Calculated properties

Calculations on Pt2Au in P-3m1, no. 164 (in the unit cell of Pt2Pd) with r²SCAN yield an electronic DOS in a window of about ±0.2 eV centered on the Fermi energy of 1.092 states/eV per atom and an average band velocity magnitude at EF of 4.347 10⁵ m/s.

Calculations on B2 ScRu in Pm-3m, no. 221 with LDA yield an electronic DOS in a window of about ±0.2 eV centered on the Fermi energy of 0.897 states/eV per atom and an average band velocity magnitude at EF of 5.327 10⁵ m/s.

With SCAN, we obtain for HfSnSe4 in P4/mmm (at 4 GPa) an electronic DOS in a window of about ±0.2 eV centered on the Fermi energy of 0.503 states/eV per atom.

Calculations on Pb2C in Imm2, no. 44 (4 GPa) with LAK yield an electronic DOS in a window of about ±0.2 eV centered on the Fermi energy of 0.257 states/eV per atom.

Calculations on IrPt in P4/mmm with r²SCAN yield an electronic DOS in a window of about ±0.2 eV centered on the Fermi energy of 1.314 states/eV per atom and an average band velocity magnitude at EF of 4.656 10⁵ m/s.

Calculations on Sr2TiMoTe6 in P-3m1 with r²SCAN yield an electronic DOS in a window of about ±0.2 eV centered on the Fermi energy of 0.644 states/eV per atom.

With PBEsol, we obtain for ordered Ta0.4Nb0.6As in C2/m, no. 12 (12 GPa) (remark: doubtful: the cells may differ in a second way, such as a distortion that only some of them made, so their differences needn't come from the stated change) an electronic DOS in a window of about ±0.2 eV centered on the Fermi energy of 0.424 states/eV per atom.

Calculations on NbS2 in P6_3/mmc, no. 194 with r2SCAN+rVV10 yield an electronic DOS in a window of about ±0.2 eV centered on the Fermi energy of 0.862 states/eV per atom.

Calculations on ordered ZrS1.5Se0.5 in R3m, no. 160 (in the unit cell of Mo2S3Se) with r²SCAN yield an electronic DOS in a window of about ±0.2 eV centered on the Fermi energy of 0.516 states/eV per atom.

With revTPSS, we obtain for Pb2ZrRuO6 in P4/mmm an electronic DOS in a window of about ±0.2 eV centered on the Fermi energy of 0.263 states/eV per atom, a spin polarisation in the vicinity of the Fermi level of -71.76 % and a maximum site-projected spin moment of 1.400 Bohr magnetons.

Calculations on HfTaC in R3m, no. 160 with PBE yield an electronic DOS in a window of about ±0.2 eV centered on the Fermi energy of 0.602 states/eV per atom and an average band velocity magnitude at EF of 4.192 10⁵ m/s.

With rSCAN, we obtain for HfPt2Se6 in P-3m1, no. 164 (-0.5% [1-100] uniaxial strain) an electronic DOS in a window of about ±0.2 eV centered on the Fermi energy of 0.101 states/eV per atom.

With PBE, we obtain for Zr3Cu4Si2 in P-62m, no. 189 an electronic DOS in a window of about ±0.2 eV centered on the Fermi energy of 0.377 states/eV per atom.

With PBE, we obtain for WC-type VN in P-6m2 (remark: doubtful) an electronic DOS in a window of about ±0.2 eV centered on the Fermi energy of 0.158 states/eV per atom.

Calculations on β′-MgAg (+1.5% [110] uniaxial strain) with PBE yield an electronic DOS in a window of about ±0.2 eV centered on the Fermi energy of 0.282 states/eV per atom, an average band velocity magnitude at EF of 12.57 10⁵ m/s, a ΔE vs. the undeformed cell of 0.902 meV atom⁻¹ and an axial stress under uniaxial loading (tensile positive) of 1.170 GPa.

Calculations on NbWSi in P-62m, no. 189 with WC (remark: doubtful) yield an electronic DOS in a window of about ±0.2 eV centered on the Fermi energy of 0.365 states/eV per atom.

Calculations on In2AlP3 in P-3m1, no. 164 with r²SCAN yield an electronic DOS in a window of about ±0.2 eV centered on the Fermi energy of 0.445 states/eV per atom.

Calculations on 3R-TaSe2 in R3m, no. 160 with r2SCAN+rVV10 yield an electronic DOS in a window of about ±0.2 eV centered on the Fermi energy of 0.752 states/eV per atom and an average band velocity magnitude at EF of 2.759 10⁵ m/s.

Calculations on TaCrMo2P4 in Pmm2, no. 25 with LDA yield an electronic DOS in a window of about ±0.2 eV centered on the Fermi energy of 0.492 states/eV per atom.

With LDA, we obtain for PtNiSi in F-43m (at 10 GPa) an electronic DOS in a window of about ±0.2 eV centered on the Fermi energy of 0.588 states/eV per atom and an average band velocity magnitude at EF of 6.827 10⁵ m/s.

Calculations on ordered Sn0.5Ge0.5Se2 in P2/m, no. 10 (+1.5% (100) biaxial strain) with PBE+D3(BJ) (remark: doubtful) yield an electronic DOS in a window of about ±0.2 eV centered on the Fermi energy of 0.172 states/eV per atom and a ΔE vs. the undeformed cell of 3.484 meV atom⁻¹.

With PBEsol, we obtain for Ti2HfCN2 in Imm2, no. 44 (-1% [100] uniaxial strain) an electronic DOS in a window of about ±0.2 eV centered on the Fermi energy of 0.357 states/eV per atom, a ΔE vs. the undeformed cell of 1.530 meV atom⁻¹ and an axial stress under uniaxial loading (tensile positive) of -4.670 GPa.

Calculations on Sn2C3Si3 in Cm, no. 8 (+1.5% [001] uniaxial strain) with LDA yield an electronic DOS in a window of about ±0.2 eV centered on the Fermi energy of 0.156 states/eV per atom, a ΔE vs. the undeformed cell of 2.343 meV atom⁻¹ and an axial stress under uniaxial loading (tensile positive) of 2.870 GPa.

Calculations on a 2D sheet of TaS2 (strained +1.5% along both in-plane axes) with PBEsol yield an electronic DOS in a window of about ±0.2 eV centered on the Fermi energy of 0.517 states/eV per atom, a ΔE vs. the undeformed cell of 5.224 meV atom⁻¹ and an average in-plane stress (tensile positive) of 1.755 N/m.

Calculations on Ni in Im-3m, no. 229 with LDA yield an electronic DOS in a window of about ±0.2 eV centered on the Fermi energy of 1.830 states/eV per atom, an average band velocity magnitude at EF of 2.917 10⁵ m/s, a maximum site-projected spin moment of 0.000 Bohr magnetons, an energy relative to fcc of 103.9 meV atom⁻¹ and a spin polarisation in the vicinity of the Fermi level of -66.91 %. As measured, Ni (Fm-3m) has an ordered moment of 0.6 μB (for Ni, reduced to saturation at 0 K).

Calculations on TiNbSi4 in F222 with LDA yield an electronic DOS in a window of about ±0.2 eV centered on the Fermi energy of 0.253 states/eV per atom.

Calculations on Na2Hg2CTe in P-6m2, no. 187 with LDA yield an electronic DOS in a window of about ±0.2 eV centered on the Fermi energy of 0.434 states/eV per atom.

With PBEsol, we obtain for FeCS3 in R-3c, no. 167 an electronic DOS in a window of about ±0.2 eV centered on the Fermi energy of 0.473 states/eV per atom.

With PBEsol, we obtain for TaRuIrCo in Pmmm, no. 47 (-0.5% (100) biaxial strain) an electronic DOS in a window of about ±0.2 eV centered on the Fermi energy of 0.822 states/eV per atom, an average band velocity magnitude at EF of 4.039 10⁵ m/s, a ΔE vs. the undeformed cell of 0.885 meV atom⁻¹ and an average in-plane stress (tensile positive) of -2.146 GPa.

With PBEsol, we obtain for Hf5C2Ge2Sn in R3m, no. 160 an electronic DOS in a window of about ±0.2 eV centered on the Fermi energy of 0.508 states/eV per atom.

Calculations on FeB in Pnma, no. 62 (-1.5% [100] uniaxial strain) with MS2 yield an electronic DOS in a window of about ±0.2 eV centered on the Fermi energy of 0.530 states/eV per atom, a spin polarisation in the vicinity of the Fermi level of -64.41 % and a maximum site-projected spin moment of 1.194 Bohr magnetons. Experimentally, unstrained FeB (Pnma) has an ordered moment of 1.1 μB (for Fe, 4 K, magnetisation).

With PBEsol, we obtain for In2AlAsSb2 in P3m1, no. 156 (+1.6% biaxial (0001) strain at constant perpendicular cell length) (remark: doubtful) an electronic DOS in a window of about ±0.2 eV centered on the Fermi energy of 0.048 states/eV per atom.